Simulation summary

With SG4, we obtain for pyrite-type palladium diselenide (at a pressure of 6 GPa) a mean density of states in a window of roughly ±0.4 eV centred on E$_{F}$ of 0.538 states/eV per atom.

With TASK, we obtain for Zn$_{3}$Sn$_{2}$HgO$_{6}$ in P4mm a mean density of states in a window of roughly ±0.4 eV centred on E$_{F}$ of 0.162 states/eV per atom.

With SOGGA, we obtain for Y$_{2}$AsSb in P6$_{3}$/mmc a mean density of states in a window of roughly ±0.4 eV centred on E$_{F}$ of 0.244 states/eV per atom.

Calculations on W5Si3 in I4/mcm with HSEsol yield a mean density of states in a window of roughly ±0.4 eV centred on E$_{F}$ of 0.426 states/eV per atom.

Calculations on Au$_{3}$LaO$_{4}$ in Pm$\bar{3}$n with LDA (VWN) yield a mean density of states in a window of roughly ±0.4 eV centred on E$_{F}$ of 0.314 states/eV per atom.

With vdW-DF-C09, we obtain for C10H6Cl2AuI4N2 in P-1 a mean density of states in a window of roughly ±0.4 eV centred on E$_{F}$ of 0.112 states/eV per atom.

Calculations on Ta$_{10}$Si$_{6}$C in P$\bar{3}$1m with revTPSS yield a mean density of states in a window of roughly ±0.4 eV centred on E$_{F}$ of 0.417 states/eV per atom.

Calculations on Cu$_{4}$Y$_{3}$Ge$_{4}$ in Immm (+3% strain along the [001] axis, no transverse cell relaxation) with HSE06 hybrid DFT (remark: doubtful: the average over energy may be far from the value at the Fermi level itself, and can even change the other way) yield a mean density of states in a window of roughly ±0.4 eV centred on E$_{F}$ of 0.174 states/eV per atom.

With HSE06 hybrid DFT, we obtain for Zr$_{4}$C$_{2}$NO in Cmmm a mean density of states in a window of roughly ±0.4 eV centred on E$_{F}$ of 0.232 states/eV per atom.

Calculations on HgMg$_{2}$O$_{3}$ in P2/m with r2SCAN-L yield a mean density of states in a window of roughly ±0.4 eV centred on E$_{F}$ of 0.127 states/eV per atom.

With r2SCAN meta-GGA, we obtain for CoZrGe in Pnma (+2% strain along the [010] axis, no transverse cell relaxation) a mean density of states in a window of roughly ±0.4 eV centred on E$_{F}$ of 0.689 states/eV per atom, an elastic strain energy of 5.324 meV per atom and a uniaxial stress σ (positive in tension) of 5.245 GPa.

Calculations on SnTa$_{2}$S$_{6}$ in P$\bar{1}$ with SG4 yield a mean density of states in a window of roughly ±0.4 eV centred on E$_{F}$ of 0.223 states/eV per atom.

Calculations on cubic Mn$_{7}$LaO$_{12}$ with MS-PBEl yield a mean density of states in a window of roughly ±0.4 eV centred on E$_{F}$ of 0.169 states/eV per atom, a spin polarization P close to the Fermi level of 86.80 % and a maximum spin magnetic moment on a single atom of 3.877 μB. Measurements on Mn7LaO12 (monoclinic quadruple perovskite I2/m, C2/m) find an ordered moment of 3.86 μB (for Mn, 1.5 K, neutron powder diffraction).

Calculations on Ni$_{2}$La$_{3}$N$_{6}$ in I4/mmm (at a pressure of 3 GPa) with vdW-DF-C09 (remark: doubtful: the average over energy may be far from the value at the Fermi level itself, and can even change the other way) yield a mean density of states in a window of roughly ±0.4 eV centred on E$_{F}$ of 0.667 states/eV per atom.

With r2SCAN meta-GGA, we obtain for BaMg6Ag2Au2 in Amm2 a mean density of states in a window of roughly ±0.4 eV centred on E$_{F}$ of 0.486 states/eV per atom.

With DFT (PBEsol), we obtain for Fe$_{3}$YBa$_{2}$O$_{8}$ in P4/mmm a mean density of states in a window of roughly ±0.4 eV centred on E$_{F}$ of 0.413 states/eV per atom, a spin polarization P close to the Fermi level of -54.55 % and a maximum spin magnetic moment on a single atom of 3.195 μB. Experimentally, it has an ordered moment of 3.49 μB (for Fe, 295 K, neutron powder diffraction).

With HSE06 hybrid DFT, we obtain for Co$_{4}$Pd$_{4}$Si$_{3}$Ge in I4mm (remark: doubtful: a missing or small moment may come from starting with too little spin, or none) a mean density of states in a window of roughly ±0.4 eV centred on E$_{F}$ of 0.404 states/eV per atom.

Calculations on Au$_{3}$Cr in P6$_{3}$/mmc (↑↑↓↓ spin order) with DFT (PBEsol) yield a mean density of states in a window of roughly ±0.4 eV centred on E$_{F}$ of 0.495 states/eV per atom, a maximum spin magnetic moment on a single atom of 3.570 μB and an energy relative to the ferromagnetically initialized state of -81.80 meV per Cr atom.

Calculations on Sn$_{3}$InNi$_{2}$ in Pn$\bar{3}$m with DFT (PBEsol) yield a mean density of states in a window of roughly ±0.4 eV centred on E$_{F}$ of 0.348 states/eV per atom.

Calculations on SrCr4Se8 in R-3m (spins alternating (10-10) planes) with DFT (PBEsol) yield a mean density of states in a window of roughly ±0.4 eV centred on E$_{F}$ of 0.461 states/eV per atom, a maximum spin magnetic moment on a single atom of 2.551 μB and an E − E(FM start) of -19.78 meV per Cr atom.

Calculations on HfZrTi2Si8 in Pm (+1.6% biaxial strain in the (100) plane, other dimensions held) with r2SCAN meta-GGA yield a mean density of states in a window of roughly ±0.4 eV centred on E$_{F}$ of 0.274 states/eV per atom, an elastic strain energy of 7.320 meV per atom and an average in-plane normal stress (+ tensile, − compressive) of 4.775 GPa.

With optB88-vdW, we obtain for MoReS2Te2 in Cm (+2.4% shear strain between [001] and [010]) a mean density of states in a window of roughly ±0.4 eV centred on E$_{F}$ of 0.269 states/eV per atom.

Calculations on AuAg$_{3}$Ti$_{3}$ in Cmmm (biaxial ε$_{∥}$ = -2.4%, (010) plane) with DFT (PBEsol) yield a mean density of states in a window of roughly ±0.4 eV centred on E$_{F}$ of 0.615 states/eV per atom, a spin polarization P close to the Fermi level of 8.70 %, a maximum spin magnetic moment on a single atom of 0.536 μB, an elastic strain energy of 9.963 meV per atom and an average in-plane normal stress (+ tensile, − compressive) of -3.740 GPa.

With DFT (PBEsol), we obtain for PbSnIn$_{2}$Cu$_{8}$Sb$_{4}$ in Cmmm (at the lattice parameters of Au$_{8}$In$_{2}$SnPbSb$_{4}$) a mean density of states in a window of roughly ±0.4 eV centred on E$_{F}$ of 0.529 states/eV per atom.

Calculations on NpLi$_{3}$S$_{4}$ in Pmmm with r2SCAN meta-GGA yield a mean density of states in a window of roughly ±0.4 eV centred on E$_{F}$ of 0.513 states/eV per atom, a spin polarization P close to the Fermi level of 71.77 % and a maximum spin magnetic moment on a single atom of 2.776 μB.

Calculations on Ni3GeSe2 in P63/mmc with rev-vdW-DF2 yield a mean density of states in a window of roughly ±0.4 eV centred on E$_{F}$ of 0.724 states/eV per atom.

With HSE06 hybrid DFT, we obtain for Lu$_{2}$MgB$_{6}$ in P6/mmm (P6/mmm configuration, 33% heteroatomic pairs) a mean density of states in a window of roughly ±0.4 eV centred on E$_{F}$ of 0.150 states/eV per atom.

Calculations on Ni$_{6}$Ru$_{4}$Co$_{3}$Fe in Pm with HSE06 hybrid DFT (remark: doubtful: the cell isn't fully relaxed) yield a mean density of states in a window of roughly ±0.4 eV centred on E$_{F}$ of 0.385 states/eV per atom, a spin polarization P close to the Fermi level of -24.92 % and a maximum spin magnetic moment on a single atom of 3.345 μB.

With r2SCAN meta-GGA, we obtain for Pd$_{5}$MnCo$_{6}$Fe$_{4}$ in P$\bar{1}$ a mean density of states in a window of roughly ±0.4 eV centred on E$_{F}$ of 0.773 states/eV per atom, a spin polarization P close to the Fermi level of -67.71 % and a maximum spin magnetic moment on a single atom of 3.741 μB.

With r2SCAN meta-GGA, we obtain for MoHf$_{4}$Si$_{3}$ in I4/mcm ((110) plane strained biaxially by +1.6%, remaining dimensions unchanged) a mean density of states in a window of roughly ±0.4 eV centred on E$_{F}$ of 0.499 states/eV per atom and an average in-plane normal stress (+ tensile, − compressive) of 6.080 GPa.

With DFT-LDA, we obtain for Bi$_{2}$Ba$_{3}$Se$_{7}$ in I4/mmm a mean density of states in a window of roughly ±0.4 eV centred on E$_{F}$ of 0.634 states/eV per atom.

Calculations on W$_{3}$SnSe$_{8}$ in Imm2 with r2SCAN+rVV10 yield a mean density of states in a window of roughly ±0.4 eV centred on E$_{F}$ of 0.210 states/eV per atom.